compound & space group & case & theory & remark & result & measured \\
\hline
alpha-magnesium silver antimonide & - & temperature: 300 & HSE06 & k-mesh untested & maximum directional lattice thermal conductivity κ$_{lat}$ at room temperature (BTE with HSE06 force constants) 0.53 W/mK; mean phonon thermal conductivity κ$_{ph}$ at room temperature for isotopically pure material (Boltzmann transport, HSE06) 0.53 W/mK; 300 K lattice thermal conductivity (LTC) along a from the Peierls–Boltzmann equation using HSE06 0.53 W/mK; lattice thermal conductivity along the b axis at room temperature from the Boltzmann transport equation with HSE06 0.53 W/mK; phonon thermal conductivity along c at room temperature from Boltzmann transport calculations with the HSE06 hybrid functional 0.53 W/mK & thermal conductivity = 0.85 W/(m K) (300 K, less the electrons' part, fit to measured lattice thermal conductivity) \\
InAgSi$_{2}$As$_{4}$ & I$\bar{4}$ & temperature: 300, grain: 50 & HSE06 & - & maximum directional lattice thermal conductivity κ$_{lat}$ at room temperature (BTE with HSE06 force constants) 8.06 W/mK; mean phonon thermal conductivity κ$_{ph}$ at room temperature for isotopically pure material (Boltzmann transport, HSE06) 7.62 W/mK; four-phonon scattering fraction for heat-carrying phonons at room temperature (BTE, HSE06) 14.7 %; Λ$_{50}$ at room temperature (phonon BTE, HSE06) 189.5 nm; 300 K lattice thermal conductivity (LTC) along a from the Peierls–Boltzmann equation using HSE06 8.06 W/mK; lattice thermal conductivity along the b axis at room temperature from the Boltzmann transport equation with HSE06 8.06 W/mK & - \\